Calculated properties

PBE gives GeSi5(010) surface (Imm2, No. 44) (H-passivated thin film, t = 11.6 Å) an electron affinity of 3.48 eV.
PBE0@PBE gives the (0001) surface of corundum-type In2O3 (R-3c) (9.8 Å film) an electron affinity of 4.60 eV. Measurements on In2O3 (Ia-3) find an electron affinity of 4.45 eV.
HSE06@PBE gives the (11-20) surface of In2AlSb3 (P3m1) (9.1 Å film) an electron affinity of 3.70 eV.
PBEsol predicts that Mg3O5Zn2(110) surface (I4/mmm, No. 139) (6.4 Å slab) has an electron affinity of 2.99 eV.
LDA predicts that the (010) surface of Sc2AlIn3N6 (C2/m) (9.5 Å film) has an electron affinity of 3.67 eV.
PBEsol gives SSe3Zn4(11-20) surface (R3m, No. 160) (5.9 Å slab) an electron affinity of 3.72 eV.
HSE06@PBE gives Cs2I6Pd(100) surface (I4/mmm, No. 139) (4.4 Å slab) an electron affinity of 4.63 eV.
HSE06@PBE gives the (010) surface of Ge4SSeTe2 (Cm) (8.0 Å film) an electron affinity of 3.84 eV.
revPBE+D3(BJ) predicts that a nanosheet of BiSbSeTe2 (R3m, No. 160) (number of layers: 1) (remark: doubtful) has an electron affinity of 4.11 eV.
rev-vdW-DF2 predicts that a nanosheet of 1T-GeI2 (layer count 2) has an electron affinity of 3.99 eV.
LDA predicts that a sheet of α-GeSe (Pnma) (3 layers) has an electron affinity of 3.84 eV. When GeSe (Pnma) is measured, the electron affinity is 4.27 eV (ionisation energy less the band gap).
HSE03 gives wurtzite AlAs(10-10) surface (P6_3mc, No. 186) (13.9 Å slab) an electron affinity of 3.72 eV. Measurements on AlAs (zincblende, F-43m) find an electron affinity of 3.5 eV (298 K).